Simulation summary

PBEsol predicts that KTlCr2F6 (Fm-3m) (+3% biaxial strain in the (001) plane, other dimensions held) has a net spin moment of 0.80 μ_B/atom.
MACE-MPA-0 (machine-learned potential) gives C49 titanium disilicide (-1% strain applied along the [010] axis) an average volume per atom of 14.2 Å^3/atom. When unstrained TiSi2 (Fddd) is measured, the volume is 14.14 Å³/atom (diffraction).
r²SCAN predicts that KAlRu2O6 (Imm2) (+1% biaxial strain in the (001) plane, other dimensions held) has an E(ε) − E(0) of 2.462 meV atom⁻¹ and an average in-plane stress (tensile positive) of 4.043 GPa.
optB88-vdW gives Sn3SiO8 (R-3) (+1% biaxial strain in the (0001) plane, other dimensions held) a theoretical bandgap of 0.49 eV.
PBEsol gives YNbO4 (Cmmm) a theoretical Eg (direct) of 2.453 eV. Experiment gives YNbO4 (C2/c) a band gap of 4.4 eV (transmittance).
PET-OMat-S (machine-learned potential) predicts that Sr2TiRuO6 (P4/mmm, No. 123) (+1.2% biaxial strain parallel to (100)) has an average volume per atom of 12.5 Å^3/atom.
PBEsol gives GaAl5Sb6 (Cm, No. 8) a harmonic average of the effective mass of holes over crystal directions of 0.146 m_0.
r²SCAN predicts that chalcopyrite cadmium silicon arsenide (remark: without LO-TO splitting) has a highest optical phonon frequency at Γ of 387 cm^-1.
LDA predicts that MoO3 (molybdenum(VI) oxide) (Cmcm, No. 63) has a ΔE (vs. Pnma phase) of 9.38 meV atom⁻¹.
SevenNet-l3i5 (machine-learned potential) gives NiAs-type molybdenum mononitride (+2.25% biaxial strain parallel to (10-10)) an E(ε) − E(0) of 18.73 meV atom⁻¹ and an average in-plane stress (tensile positive) of 12.92 GPa.
rev-vdW-DF2 predicts that cubic barium stannate (+2% biaxial strain parallel to (111)) has a theoretical bandgap of 0.47 eV. In the lab, unstrained BaSnO3 (perovskite, Pm-3m) shows a band gap of 3.0 eV (approximate).
vdW-DF predicts that TiNbO4 (Pmn21, No. 31) has a formation energy per atom of -3.02 eV/atom.
rev-vdW-DF2 gives Ge2SbGaTe5 (P3m1) a length of lattice vector a of 4.195 Å, a c lattice constant of 16.72 Å, a ρ of 6.352 g/cm^3, a mean nearest-neighbour distance of 2.927 Å, a smallest first-neighbour distance of gallium of 2.786 Å and a maximum first-shell Ga–neighbour separation r_max of 3.091 Å.
r2SCAN+D3(BJ) gives HfTe2 (hafnium ditelluride) (P63/mmc, No. 194) a ρ of 7.761 g/cm^3, a mean nearest-neighbour distance of 2.896 Å, a length of lattice vector a of 3.894 Å, a c lattice constant of 14.13 Å and a d_min(Hf–any atom) of 2.896 Å.
PBEsol predicts that LaIrGe (I41md) has a C33 of 198.2 GPa, a C44 of 14.05 GPa, a ν_VRH of 0.409, a longitudinal wave velocity of the polycrystalline aggregate of 3.817 km/s, an aggregate shear-wave velocity VS of 1.494 km/s and a Debye temperature ΘD from the average sound velocity of 179.7 K.
PBEsol predicts that Ir2NiSi6 (I4/mmm, No. 139) has a ρ of 7.793 g/cm^3, a mean nearest-neighbour distance of 2.398 Å, a length of lattice vector a of 3.934 Å, a c lattice constant of 16.84 Å and a ⟨d⟩ from the Ir site to its 8 NNs of 2.447 Å.
r2SCAN+D3(BJ) predicts that CdCl2 (cadmium chloride) (R-3m, No. 166) (+0.75% biaxial strain parallel to (0001)) (remark: without LO-TO splitting) has a highest optical phonon frequency at Γ of 232 cm^-1.
PBE predicts that CsPbCl3 (cesium lead chloride) (I4/mcm, No. 140) has an average volume per atom of 36.7 Å^3/atom. Experiment gives CsPbCl3 (Pm-3m) a volume of 35.22 Å³/atom (diffraction).
PBE gives SrHfO3 (strontium hafnate) (Pm-3m, No. 221) (lattice parameters set to SrTiO3 values) a bulk modulus B of 296 GPa.
GFN1-xTB (tight binding) gives ordered Ge0.1Si0.9 (R3m, No. 160) (-1.6% strain applied along the [0001] axis) a theoretical bandgap of 0.24 eV.
PBE gives LiAg3Pd2H4 (Amm2, No. 38) an electronic density of states near the Fermi level (within about 0.2 eV) of 0.133 states/eV per atom.
vdW-DF-C09 predicts that ordered W0.25Mo0.75S2 (Imm2, No. 44) (+2% biaxial strain in (010), no Poisson relaxation) has an electron effective mass m* of 0.62 m_0.
PBE gives RbInTe2 (I4/mcm) a lowest zone-center optical phonon frequency (negative if imaginary) of 44.02 cm^-1.
PBEsol gives Na2S (P63/mmc) a ΔE (vs. Fm-3m phase) of 88.34 meV atom⁻¹.